Simulation summary

1. Rb2Te2 in No. 55: r2SCAN+rVV10 calculated electronic band gap 1.1 eV
2. CaFe2O4-type La2BaO4: DD-RSH-CAM with spin-orbit coupling calculated electronic band gap 5.7 eV
3. brownmillerite GaScSr2O5: hybrid DFT (HSE06) calculated electronic band gap 4.5 eV
4. AlCo5Sc12 in No. 71: DFT (r2SCAN) calculated electronic band gap 0.0 eV
5. ZnCu2SiTe2Se2 in No. 42: hybrid DFT (HSE06) calculated electronic band gap 0.9 eV
6. IrFeCa2O6 double perovskite: hybrid DFT (HSE06) calculated electronic band gap 1.3 eV
7. La2PtO4 in I4/mmm: DFT (r2SCAN) calculated electronic band gap 0.0 eV
8. CeB2O4Cl in No. 2: HSE06+D3 calculated electronic band gap 4.6 eV
9. hexagonal Y2O2S: r2SCAN+rVV10 calculated electronic band gap 3.4 eV [measured: band gap 4.6 eV]
10. Bi2Ca4O in No. 139: G0W0 with spin-orbit coupling calculated electronic band gap 1.5 eV
11. SrBiMn2O6 in I4mm: DFT (r2SCAN) calculated electronic band gap 0.0 eV
12. GaYTe2 in No. 11: DD-RSH-CAM with spin-orbit coupling calculated electronic band gap 1.1 eV